Compound  Symmetry  Method  V/N [Å3/atom]  experiment
RbSnBi  P-6m2, hexagonal  r2SCAN+rVV10  40  -
LiInS2  Pmc21  r2SCAN  23  LiInS2 (Pna21): volume 22.43 Å³/atom (diffraction)